Simulation summary

Formula, Symmetry, System, Method, Remark, Result, observed
Mn2AlB2 MAB phase, Cmmm, -, DFT-HSE06, "doubtful: the run may have ended in a false, metastable or unconverged electronic or spin state", density of states within about 0.2 eV of the Fermi level 0.102 states/eV per atom; spin polarisation near the Fermi level 99.25 %; largest spin moment on one atom 0.624 μB, "ordered moment 0.71 μB (for Mn, 1.6 K, neutron powder diffraction)"
cubic Laves phase LaNi₂, -, -, DFT-PBEsol, -, density of states within about 0.2 eV of the Fermi level 0.597 states/eV per atom, -
Mo2IrO6, P-3m1, at 10 GPa, DFT-HSE06, not the ground state, density of states within about 0.2 eV of the Fermi level 0.116 states/eV per atom; spin polarisation near the Fermi level 7.44 %; largest spin moment on one atom 1.410 μB, -
monoclinic Zn₂GaAl, C2/m, "(001)-plane biaxial strain: +2.4%, cell clamped out of plane", DFT-HSE06, doubtful: it relaxed to a cell whose proportions differ from the given one's by over 8%, "density of states within about 0.2 eV of the Fermi level 0.300 states/eV per atom; mean Fermi velocity 13.80 10⁵ m/s; energy relative to the unstrained cell 10.08 meV/atom; mean in-plane stress, positive in tension 3.650 GPa", -
Ti3HfCN3, P4/mmm, -, MS2, -, density of states within about 0.2 eV of the Fermi level 0.370 states/eV per atom, -
rhombohedral Ba₂IrAu, R3m, -2.4% (0001) biaxial strain, DFT-PBEsol, "doubtful: the average over energy may be far from the value at the Fermi level itself, and can even change the other way", density of states within about 0.2 eV of the Fermi level 0.687 states/eV per atom, -
rhombohedral Cu₆Sn, R3̄m, -, LAK, -, density of states within about 0.2 eV of the Fermi level 0.280 states/eV per atom, -
orthorhombic PtNi₄, Immm, -, BEEF-vdW, -, density of states within about 0.2 eV of the Fermi level 1.542 states/eV per atom; spin polarisation near the Fermi level -76.00 %; largest spin moment on one atom 0.677 μB, -
orthorhombic Ga₅N₃PAs, Imm2, -, DFT-r2SCAN, -, density of states within about 0.2 eV of the Fermi level 0.059 states/eV per atom, -
hexagonal Zr₂AlO, P6₃/mmc, -, DFT-HSE06, -, density of states within about 0.2 eV of the Fermi level 0.429 states/eV per atom; shear modulus (Hill average) 93.35 GPa; Young's modulus (Hill average) 232.7 GPa; elastic constant C11 267.8 GPa; elastic constant C12 73.58 GPa; elastic constant C13 112.5 GPa, -
WAs2, Cmc21, -, r2SCAN-L, -, density of states within about 0.2 eV of the Fermi level 0.198 states/eV per atom, -
tetragonal Ti₂AuAg, I4/mmm, -, AM05, -, density of states within about 0.2 eV of the Fermi level 1.317 states/eV per atom; mean Fermi velocity 3.722 10⁵ m/s, -